DFT results

crystal	symmetry	method	mean atomic volume [A^3/atom]	experimental value
KBiF6	P42/mcm	DFT (PBE)	19	KBiF6 (P-4c2): volume 17.33 Å³/atom (diffraction)
Ba₂PbTiO₆	Fm-3m, cubic	r2SCANh	14	-